## iodyl fluoride in Cc
r2SCAN+D3(BJ) results
remark: doubtful: it relaxed to a cell whose proportions differ from the given one's by over 8%
calculated band gap: 3.51 eV

## CsY2TlS4 in P-6m2, on the lattice of CsY2TlSe4
B3PW91 results
calculated band gap: 3.11 eV

## antimony(V) sulfide in C2/c
DFT-LDA results
calculated band gap: 0.00 eV

## gamma-TaNO
HSE results
calculated band gap: 3.35 eV
lab value: optical gap 2.15 eV (roughly, at an unstated temperature)

## CdHg2In3Sb3Se3 in Cm, on the lattice of CdHg2In3Sb3S3
HSE results
calculated band gap: 0.22 eV

## AlIn3Si2S2 in C2
TASK results
calculated band gap: 2.04 eV

## RbSrCO3F in P-6m2, +2% biaxial strain in the (10-10) plane
r2SCAN+D3(BJ)-ATM results
calculated band gap: 4.70 eV

## ScAu4In in Cmmm, on the lattice of YAu4In
HSE results
calculated band gap: 0.00 eV

## Sr2ScBiO6 in R-3, on the lattice of Ba2ScBiO6
HSE results
calculated band gap: 3.52 eV

## Mg2Cd2SSe3 in P3m1, +1% biaxial strain in the (11-20) plane
r²SCAN results
calculated band gap: 1.72 eV

## LaRuBN in P4/nmm
HSE results
calculated band gap: 0.00 eV

## Sn4Ge7Si in P3m1, -1% biaxial strain in the (0001) plane
WC results
calculated band gap: 0.00 eV